According to r2SCAN meta-GGA, monoclinic GaSc3N4 in C2/m has a maximum zone-centre phonon frequency ω_max of the modelled cell of 658.7 cm^-1. According to AM05, monoclinic AlInS3 in Cc has a maximum zone-centre phonon frequency ω_max of the modelled cell of 501.4 cm^-1 and an In2S3–Al2S3 mixing energy (I41md endmembers as reference) of -4.193 meV atom⁻¹. At the PET-MAD-S 1.6+D3(BJ) (machine-learned potential) level, triclinic AlTeAt in P-1 shows a maximum zone-centre phonon frequency ω_max of the modelled cell of 379.6 cm^-1. According to DFT (PBEsol), FrCsRhF5 in Pmmm (remark: doubtful: differences from other cells or methods may come from unequal k-meshes, smearings or other settings) has a maximum zone-centre phonon frequency ω_max of the modelled cell of 502.6 cm^-1. At the HSE06 hybrid DFT level, monoclinic Li2Zn2AsP in Cm shows a maximum zone-centre phonon frequency ω_max of the modelled cell of 341.4 cm^-1 and a LiZnAs–LiZnP mixing energy (P63mc endmembers as reference) of 3.454 meV atom⁻¹. According to MACE-MPA-0 (machine-learned potential), FePd2Pt in Fmmm has a maximum zone-centre phonon frequency ω_max of the modelled cell of 222.1 cm^-1. At the r2SCAN meta-GGA level, monoclinic NaAg2TiF7 in Cm shows a maximum zone-centre phonon frequency ω_max of the modelled cell of 548.8 cm^-1. According to PET-OMat-S (machine-learned potential), tetragonal Y3ZnIn2 in P4/mmm has a maximum zone-centre phonon frequency ω_max of the modelled cell of 181.2 cm^-1. According to DFT (PBEsol), WGaS4 in C2/m (remark: doubtful: differences from other cells or methods may come from unequal k-meshes, smearings or other settings) has a maximum zone-centre phonon frequency ω_max of the modelled cell of 434.0 cm^-1. According to r2SCAN meta-GGA, hexagonal Cs3AgO in P6_3/mmc has a maximum zone-centre phonon frequency ω_max of the modelled cell of 311.6 cm^-1. According to r2SCAN meta-GGA, orthorhombic B2AsP in Pmc2_1 has a maximum zone-centre phonon frequency ω_max of the modelled cell of 787.9 cm^-1 and a BP–BAs mixing energy (P63mc endmembers as reference) of 8.456 meV atom⁻¹. According to r2SCAN meta-GGA, Mg2Sn3O8 in C2/m has a maximum zone-centre phonon frequency ω_max of the modelled cell of 683.5 cm^-1. At the r2SCAN+D3(BJ) level, triclinic CuAgAl2C2O2Cl8 in P1 shows a maximum zone-centre phonon frequency ω_max of the modelled cell of 2199 cm^-1 and a CuAlCOCl4–AgAlCOCl4 mixing energy (P-1 endmembers as reference) of 3.683 meV atom⁻¹. According to optPBE-vdW, tetragonal BeF2 in I-42d has a maximum zone-centre phonon frequency ω_max of the modelled cell of 778.9 cm^-1. At the HSE06 hybrid DFT level, triclinic Rb2AsPS4 in P1 shows a maximum zone-centre phonon frequency ω_max of the modelled cell of 556.0 cm^-1 and a RbAsS2–RbPS2 mixing energy (Cc endmembers as reference) of -1.432 meV atom⁻¹. At the DFT (PBEsol) level, orthorhombic Si6C3Sn2Ge in Fmm2 shows a maximum zone-centre phonon frequency ω_max of the modelled cell of 695.9 cm^-1 and a Si2CSn–Si2CGe mixing energy (Fmm2 endmembers as reference) of -0.058 meV atom⁻¹. According to DFT (PBEsol), MgAu2S4 in I41/a has a maximum zone-centre phonon frequency ω_max of the modelled cell of 373.8 cm^-1. According to HSE06 hybrid DFT, monoclinic AgPbBrCl2 in Pm has a maximum zone-centre phonon frequency ω_max of the modelled cell of 198.4 cm^-1 and an AgPbBr3–AgPbCl3 mixing energy (Pm endmembers as reference) of 1.188 meV atom⁻¹. At the PET-OMat-S (machine-learned potential) level, BaMgN4 in C2 shows a maximum zone-centre phonon frequency ω_max of the modelled cell of 1547 cm^-1. At the rVV10 level, triclinic CuC2N2S2 in P-1 shows a maximum zone-centre phonon frequency ω_max of the modelled cell of 2073 cm^-1 and a maximum spin magnetic moment on a single atom of 0.342 Bohr magnetons. In the lab, it shows an ordered moment of 0.3 μB (triclinic chain structure, for Cu, 1.4 K, powder neutron diffraction). According to r2SCAN+D3(BJ), trigonal K2ThBr6 in P-31m has a maximum zone-centre phonon frequency ω_max of the modelled cell of 177.2 cm^-1. According to DFT (PBEsol), monoclinic Sn2O3 in P2_1/c has a maximum zone-centre phonon frequency ω_max of the modelled cell of 627.6 cm^-1. According to PET-OMAD-S (machine-learned potential), InGa3NP2As in Pmm2 has a maximum zone-centre phonon frequency ω_max of the modelled cell of 537.5 cm^-1 and an In4NP2As–Ga4NP2As mixing energy (Pmm2 endmembers as reference) of -19.42 meV atom⁻¹. At the DFT (PBEsol) level, orthorhombic InGa2B2As5 in Imm2 shows a maximum zone-centre phonon frequency ω_max of the modelled cell of 596.3 cm^-1 and an InGa4As5–InB4As5 mixing energy (Imm2 endmembers as reference) of 63.79 meV atom⁻¹.